Computed values

| Crystal | Symmetry | Case | measured | Functional | Remark | Highest-frequency Γ mode without LO–TO splitting [cm⁻¹] |
|---|---|---|---|---|---|---|
| LaBiAl$_2$O$_6$ | Imm2 | - | - | DFT-r2SCAN | without LO-TO splitting | 763 |
| ordered Mg$_{0.5}$Cd$_{0.5}$Te | I-42d | - | - | DFT-PBEsol | without LO-TO splitting | 256 |
| Hf$_2$NiSn$_3$ | R-3m | - | - | PET-OMat-S (machine-learned potential) | without LO-TO splitting | 251 |
| InGa$_5$N$_5$Sb | P3m1 | - | - | DFT-PBEsol | without LO-TO splitting | 714 |
| δ-AuSn | - | under uniaxial strain of -1% in the [0001] direction | - | GAM | without LO-TO splitting | 129 |
| MgBePH | P3m1 | - | - | DFT-r2SCAN | without LO-TO splitting | 1531 |
| Ba$_2$FeInO$_6$ | Fm-3m | - | - | HSEsol | not the ground state; without LO-TO splitting | 722 |
| coloradoite (HgTe) | - | under uniaxial strain of +3% in the [111] direction | HgTe (zinc blende, F-43m): highest zone-centre phonon 116 cm⁻¹ (film, 1.5 K, resonant Raman scattering) | DFT-r2SCAN | without LO-TO splitting | 98 |
| Ta3AlC2 | P63/mmc | at 16 GPa | - | DFT-HSE06 | without LO-TO splitting | 774 |
| C54 TiGe$_2$ | - | biaxial ε$_∥$ = +0.5%, (001) plane | - | DFT-PBEsol | without LO-TO splitting | 317 |
| Zn3Pt6CoNi2 | C2/m | - | - | DFT-r2SCAN | without LO-TO splitting | 235 |
| IrPt | P4/nmm | using the FePt cell parameters | - | DFT-PBEsol | without LO-TO splitting | 252 |
| Sc$_2$ZnIn | Fm-3m | - | - | DFT-r2SCAN | without LO-TO splitting | 215 |
| Sb$_2$CrO$_2$Te$_3$ | I4/mmm | - | - | DFT-PBEsol | without LO-TO splitting | 362 |
| Li$_2$AgCl$_3$ | Immm | - | - | DFT-PBEsol | without LO-TO splitting | 380 |
| Rb$_2$Na$_2$HfS$_4$ | C222 | - | - | DFT-PBEsol | without LO-TO splitting | 368 |